## AgCuO₂(001) surface (No. 14), 12.0 Å thick film
DFT (PBEsol) results
calculated bandgap: 0.00 eV

## InGaAl8P8Sb2 (C2)
r2SCAN+D3(BJ) results
calculated bandgap: 0.72 eV

## Mg₂AgPd₃Al₄ (No. 1)
DFT (PBEsol) results
calculated bandgap: 0.00 eV

## Ti₃MoC₄(010) surface (No. 12), 7.6 Å thick film
r2SCAN+D3(BJ) results
calculated bandgap: 0.00 eV

## Y₃Cu₂In₃ (No. 189)
hybrid DFT (HSE06) results
calculated bandgap: 0.00 eV

## TaCo3 (P63/mmc), (0001) surface, 4.1 Å film
DFT (PBEsol) results
calculated bandgap: 0.00 eV

## FePt₂Ga (No. 139)
PBEsol+SOC results
calculated bandgap: 0.00 eV

## VNi2Ge (P21/m)
hybrid DFT (HSE06) results
calculated bandgap: 0.00 eV

## PdAgZn₂(110) surface (No. 225), 8.7 Å thick film
hybrid DFT (HSE06) results
calculated bandgap: 0.00 eV

## CaCuPtGe2 (I-4m2), (100) surface, 8.4 Å film
DFT (r2SCAN) results
calculated bandgap: 0.00 eV

## GeP (P-3m1), sheet, 4 layers
HSE06+D3(BJ) results
calculated bandgap: 0.00 eV
experimental value: bulk GeP (C2/m): band gap 0.9 eV

## La₃Ti₂N₆, (101)-oriented film, about 8 Å thick, orientation given in the ordered crystal's axes, with zirconium in place of the outermost titanium
HISS results
calculated bandgap: 0.00 eV

## Pd4Au3Sn2 (C2/m)
r2SCAN+D3(BJ) results
calculated bandgap: 0.00 eV

## SnPo(110) surface (No. 216), 12.7 Å thick film
mTASK results
calculated bandgap: 0.77 eV

## CaGa₂Al(001) surface (No. 62), 11.2 Å thick film
hybrid DFT (HSE06) results
calculated bandgap: 0.00 eV

## Li3SbO4 (P2/c), (110) surface, 7.6 Å film
hybrid DFT (HSE06) results
calculated bandgap: 3.17 eV

## InAl₃Sb₄(112̄0) surface (No. 160), 4.4 Å thick film
DFT-LDA results
calculated bandgap: 1.44 eV

## Zr2CuSi4 (Cmcm), (001) surface, 9.2 Å film
hybrid DFT (HSE06) results
calculated bandgap: 0.00 eV

## Sc2IrPt (P4/mmm)
r2SCAN+SOC results
calculated bandgap: 0.00 eV

## FeNi₂ (No. 141)
DFT (r2SCAN) results
calculated bandgap: 0.00 eV

## LiC₂HO₂(110) surface (No. 2), 8.9 Å thick film
mTASK results
calculated bandgap: 4.10 eV

## Ti₄Nb₂Mo(001) surface (No. 2), 12.1 Å thick film
hybrid DFT (HSE06) results
calculated bandgap: 0.00 eV

## Cu₂ZnSnS₄ (No. 26)
DFT-LDA results
calculated bandgap: 0.00 eV

## SrCaAg (I4mm), (110) surface, 10.7 Å film
hybrid DFT (HSE06) results
calculated bandgap: 0.00 eV